compound & symmetry & system & observed & functional & remark & electron work function [eV] \\
\hline
LaNi2As2 & P4/nmm & (100) surface, 6.3 Å film & - & DFT (PBE) & - & 3.76 \\
GaVC2 & #186 & (11-20) facet, 4.9 Å thick film & - & DFT (PBEsol) & - & 4.22 \\
AgInSn & #38 & (010) facet, 8.7 Å thick film & - & DFT (PBEsol) & - & 4.21 \\
Ru2GeSi & #4 & (001) facet, 9.5 Å thick film & - & vdW-DF-cx & - & 4.51 \\
Pb3Sn & P63/mmc & (0001) surface, 14.1 Å film & - & DFT (PBE) & - & 3.68 \\
Pt2Pd3 & - & thin (100)-oriented layer, approximately 8 Å thick, {211} in cubic notation, with zinc replacing the outermost palladium & - & DFT (PBE) & - & 4.68 \\
SrPbPI & #160 & 2D form, 2-layer & - & DFT (LDA) & doubtful & 6.20 \\
CrGeTe2 & #58 & (100) facet, 6.8 Å thick film & - & DFT (PBE) & doubtful & 4.22 \\
Co2Pd & #164 & (11-20) facet, 5.3 Å thick film & - & DFT (LDA) & - & 4.55 \\
GaP & #166 & (0001) facet, 19.3 Å thick film & GaP (F-43m): work function = 4.8 eV & PBE+D3 & - & 4.57 \\
AuAg3 & - & thin (0001)-oriented layer, with a thickness of about 7 Å & - & revPBE & - & 4.50 \\
ScVNO & #160 & (11-20) facet, 9.0 Å thick film & - & DFT (PBEsol) & doubtful & 2.80 \\
HfTiN2 & #129 & (100) facet, 7.8 Å thick film & - & DFT (PBE) & - & 3.54 \\
Ir2B3 & #12 & (100) facet, 15.7 Å thick film & - & DFT (r2SCAN) & - & 5.37 \\
1T-TiTe2 & P-3m1 & sheet, 3 layers & TiTe2 (1T-CdI2 type, P-3m1): work function = 5.5 eV ((001) face, very-low-energy electron diffraction) & PBE+D3(BJ) & - & 4.83 \\
SbNbN2Cl2 & #160 & 2D form, 2-layer & - & PBE+D3(BJ) & doubtful & 6.18 \\
MnFe & #123 & (110) facet, 6.9 Å thick film & - & DFT (PBEsol) & doubtful & 4.87 \\
Al & - & thin (0001)-oriented layer, thickness of about 12 Å, with substitution of the outermost Al by Ni & - & DFT (PBE) & - & 4.57 \\
TeS3 & #229 & (111) facet, 6.4 Å thick film & - & DFT (PBEsol) & - & 5.31 \\
BiAs & - & thin (100)-oriented layer, with a thickness of about 11 Å & - & DFT (PBEsol) & - & 4.30 \\
WMoC & #18 & (001) facet, 6.0 Å thick film & - & DFT (r2SCAN) & - & 4.35 \\
NiCu2 & - & (010) film, about 11 Å thick, with Fe for the outermost Cu & - & DFT (PBEsol) & - & 4.76 \\
Cu & - & (001) facet, 10.7 Å thick film & work function = 4.59 eV (fcc, single crystal, (001) face) & PBE+D3(BJ) & - & 4.56 \\
AuCuSn2 & P-3m1 & (11-20) surface, 8.6 Å film & - & DFT (PBEsol) & - & 4.53 \\